Simulation summary

Be$_{2}$B$_{2}$O$_{5}$ (C2)
functional: r²SCANh
computed direct band gap: 8.13 eV
D$_{calc}$: 3.22 g/cm^3
energy relative to the most stable decomposition products: 78 meV per atom

CuGa$_{2}$RhS$_{5}$ (Pc)
functional: r²SCAN+rVV10
computed direct band gap: 0.97 eV

KBa4B3N6 (Im-3m)
functional: HSE06
computed direct band gap: 3.67 eV

chalcopyrite ZnGeN$_{2}$, ISPIN = 1
functional: r2SCAN
computed direct band gap: 2.04 eV
experiment: ZnGeN2 (Pna21): band gap 3.2 eV

CuFeRh$_{4}$O$_{8}$ (F$\bar{4}$3m)
functional: HSE06
computed direct band gap: 1.65 eV
D$_{calc}$: 7.13 g/cm^3
energy relative to the most stable decomposition products: 13 meV per atom

Sr$_{3}$VO$_{5}$ (P4/ncc)
functional: HSE06
computed direct band gap: 2.48 eV
D$_{calc}$: 4.55 g/cm^3

InGa3N4 (Pmn21)
functional: HSE06
computed direct band gap: 2.35 eV
experiment: In0.25Ga0.75N (alloy, wurtzite, P63mc): band gap 2.71 eV (film, spectroscopic ellipsometry)

Y$_{2}$CrZrO$_{6}$ (P2$_{1}$/c)
functional: HSE06
computed direct band gap: 2.14 eV

ZnGe2(NH3)2(CH3)2S4 (I212121)
functional: HSE06
computed direct band gap: 4.07 eV
D$_{calc}$: 1.36 g/cm^3
energy relative to the most stable decomposition products: 20 meV per atom

K$_{3}$Tl$_{2}$Sn$_{4}$ (Immm)
functional: HSE06
computed direct band gap: 0.94 eV
computed band gap with SOC: 0.70 eV

LiSrCuO$_{2}$ (C2/c), ISPIN = 1
functional: r2SCAN
computed direct band gap: 2.71 eV

Mg$_{2}$AlNbO$_{6}$ (R3)
functional: r2SCAN
computed direct band gap: 4.13 eV